1. monoclinic Nd2GeO5 (No. 14): HSE06 (remark: 4f levels left out) calculated band gap 5.7 eV
2. tetragonal CuIn3Sb2Te2 (No. 115): HSEsol calculated band gap 0.6 eV
3. zinc-blende BeSe (F-43m): r2SCAN, quasi-harmonic to first order mean linear thermal expansion at 300 K by r2SCAN 7.7 10⁻⁶/K, mean linear thermal expansion from 300 to 1000 K by r2SCAN 9.6 10⁻⁶/K, mean Grüneisen parameter at 300 K by r2SCAN 0.94, thermal pressure coefficient at 300 K by r2SCAN 1.79 MPa/K
4. Zr3WN6 (Cmc21): a photodiode's simulation (drift-diffusion, with HSE06's gap and AMSET on r2SCAN's bands) bandwidth-efficiency product 0.00 GHz, quantum efficiency at 430 nm 0.00 %
5. rhombohedral InGeSe3 (No. 148): r2SCAN volume 27 Å³ per atom
6. YNb2Al4 (I4/mmm): r2SCAN root-mean-square Fermi velocity 4.78 10⁵ m/s, plasma frequency along a 3.42 eV, plasma frequency along b 3.42 eV, plasma frequency along c 4.18 eV
7. monoclinic TiNb2C2 (No. 15): r2SCAN, at 300 K with vibrations volume at 300 K with vibrations by r2SCAN 12.97 Å³ per atom
8. tetragonal KCu4Se3 (No. 123): PBEsol density 5.87 g/cm³, energy above competing phases 19 meV/atom, states at Fermi level 0.35 per eV per atom
9. monazite-type bismuth orthophosphate: r2SCAN bulk modulus 108 GPa [experiment: bulk modulus = 101 GPa (monazite-type monoclinic (phase II), 300 K, high-pressure powder XRD)]
10. SrAs2O6 (P-31m): HSE06 calculated least direct gap 5.95 eV
11. Zr8C4N (R-3m): r2SCAN net magnetic moment 0.0 μB per atom
12. hexagonal CeGa2 (No. 191), (11-20) surface plane: r2SCAN work function 3.8 eV
13. orthorhombic BaAlO(BO3) (No. 66): Boltzmann equation in the hybrid HSE06 share of the lattice thermal conductivity that is tunnelling between modes at 300 K by the Boltzmann equation in HSE06 11.41 %, ratio of the best direction's lattice thermal conductivity to the worst's at 300 K by the Boltzmann equation in HSE06 2.81, lattice thermal conductivity in HSE06 at 300 K in the worst direction 1.34 W/(m K), mean width of the phonons, as a share of their frequency, at 300 K by the Boltzmann equation in HSE06 2.58 %, mean lattice thermal conductivity at 300 K by the Boltzmann equation in HSE06 2.50 W/(m K)
14. Ca5Ga2As6 (Pbam), gap: HSE06, wavelength: 1100, thickness: 500: r2SCAN with independent particles and HSE06's gap, where absorption reaches 1 per μm (remark: 0.62 eV above the gap) photon energy at which absorption reaches 1 per μm 1.33 eV
15. zinc-blende AlAs (F-43m): MPB, on r2SCAN with the gap of HSE06 shortest wavelength at which a waveguide's dispersion is anomalous 662 nm
16. orthorhombic TiVW2 (No. 71), (012) surface plane: r2SCAN surface energy 3.0 J/m²
17. monoclinic CuMgV2O7 (No. 9), temperature: 300: Boltzmann equation in r2SCAN+U (remark: without scattering by spins) mean lattice thermal conductivity at 300 K by the Boltzmann equation in r2SCAN+U 1.57 W/(m K), lattice thermal conductivity in its worst direction at 300 K by the Boltzmann equation in r2SCAN+U 1.10 W/(m K), ratio of the best direction's lattice thermal conductivity to the worst's at 300 K by the Boltzmann equation in r2SCAN+U 1.82
18. ilmenite-type magnesium metagermanate (No. 148), temperature: 300, mass of: Mg, mass: 65.4: Boltzmann equation in r2SCAN, with Mg's mass set to 65.4 share of the lattice thermal conductivity that is tunnelling between modes at 300 K by the Boltzmann equation in r2SCAN, with one element's mass changed 2.12 %, share of the heat-carrying phonons' scattering that is by four-phonon collisions at 300 K by the Boltzmann equation in r2SCAN, with one element's mass changed 3.6 %, free path beyond which half of the heat is carried at 300 K by the Boltzmann equation in r2SCAN, with one element's mass changed 68.5 nm, lattice thermal conductivity along a at 300 K by the Boltzmann equation in r2SCAN, with one element's mass changed 15.99 W/(m K), lattice thermal conductivity along b at 300 K by the Boltzmann equation in r2SCAN, with one element's mass changed 15.99 W/(m K), lattice thermal conductivity along c at 300 K by the Boltzmann equation in r2SCAN, with one element's mass changed 13.88 W/(m K)
19. monoclinic ordered MgSnAs0.5P1.5 (No. 5): r2SCAN, of the electrons alone, at long wavelengths birefringence 0.108, refractive index 2.914
20. orthorhombic CaV2O5 (No. 59): Boltzmann equation in the hybrid HSE06 (remark: without scattering by spins) ratio of the best direction's lattice thermal conductivity to the worst's at 300 K by the Boltzmann equation in HSE06 1.94, lattice thermal conductivity in its worst direction at 300 K by the Boltzmann equation in HSE06 3.61 W/(m K), mean lattice thermal conductivity at 300 K by the Boltzmann equation in HSE06 5.49 W/(m K)
21. rhombohedral CaMnF6 (No. 148): r2SCAN (remark: the magnetic order is undecided) net magnetic moment 0.4 μB per atom
22. CuPt-type In0.5Ga0.5P: AMSET without the carriers' screening of phonons (r2SCAN's bands fitted to HSE06's, with spin-orbit coupling) mobility of holes at 600 K by AMSET 72 cm²/(V s), peak power factor with holes at 600 K by AMSET 28.5 μW/(cm K²), Seebeck coefficient with 10¹⁹ holes per cm³ at 600 K by AMSET 378 μV/K, peak figure of merit with holes at 600 K for an assumed lattice 0.88, mobility of holes at 600 K by AMSET along the second-best axis 94 cm²/(V s), rate at which polar phonons scatter holes in the pure crystal at 600 K 46.5 per ps
23. SiSe (Pnma): derived from AMSET without the carriers' screening of phonons (r2SCAN's bands fitted to HSE06's, with spin-orbit coupling), and from the phonons' Boltzmann equation (r2SCAN+D4) peak figure of merit with electrons at 300 K for the calculated lattice 0.151
24. orthorhombic SrPd3O6 (No. 65), temperature: 300, mass of: Sr, mass: 300.0: Boltzmann equation in r2SCAN, with Sr's mass set to 300 (remark: without scattering by electrons) mean lattice thermal conductivity at 300 K by the Boltzmann equation in r2SCAN, with one element's mass changed 29.71 W/(m K), lattice thermal conductivity in its best direction at 300 K by the Boltzmann equation in r2SCAN, with one element's mass changed 36.15 W/(m K), lattice thermal conductivity in its worst direction at 300 K by the Boltzmann equation in r2SCAN, with one element's mass changed 25.63 W/(m K), ratio of the best direction's lattice thermal conductivity to the worst's at 300 K by the Boltzmann equation in r2SCAN, with one element's mass changed 1.41, mean lattice thermal conductivity with one isotope of each element at 300 K by the Boltzmann equation in r2SCAN, with one element's mass changed 31.37 W/(m K), lattice thermal conductivity along a at 300 K by the Boltzmann equation in r2SCAN, with one element's mass changed 27.34 W/(m K)